DFT results

* Si3P4 [P6_3/m, no. 176], P = 4 GPa: PBE calculated VBM–CBM gap 0.0 eV
* SiGe [Imm2]: RPBE (remark: doubtful: so small a gap may close between the k-points) calculated VBM–CBM gap 0.1 eV [measured: Si0.5Ge0.5 (alloy, amorphous): optical gap 1.43 eV (film, hydrogenated a-Si,Ge:H, about 50 at.% Ge, magnetron sputtered, Tauc plot)]
* SnEuN2 [P3m1, no. 156], (0001) biaxial strain, ε_∥ = +1.6%, ε_⊥ = 0: r2SCAN (remark: doubtful) spin polarization near the Fermi level 82.76 %
* otavite (cadmium carbonate) [R-3c, no. 167]: PBEsol V/N 11 Å3/atom [measured: volume 11.39 Å³/atom (diffraction)]
* ordered Hf0.5Ti0.5O2 [I-4m2, no. 119], P = 12 GPa: HSE06 calculated VBM–CBM gap 3.7 eV [measured: Hf0.5Ti0.5O2 (orthorhombic, Pbcn): optical gap 3.42 eV (film, annealed, indirect allowed transition, XPS Hf:Ti 0.38:0.62, optical absorption)]
* ordered W0.25Mo0.75Te2 [Imm2, no. 44], P = 6 GPa: optB88-vdW (remark: doubtful) electron effective mass m* 0.47 m_e
* CdMgTe2 [P3m1], +1.6% biaxial strain in the (0001) plane, other dimensions held: GLLB-SC directional harmonic mean hole mass ⟨1/m_h*⟩⁻¹ 0.337 m_e
* Mn2GaAlGe2 [P4mm], -1.6% biaxial strain in the (110) plane: PBEsol V/N 14 Å3/atom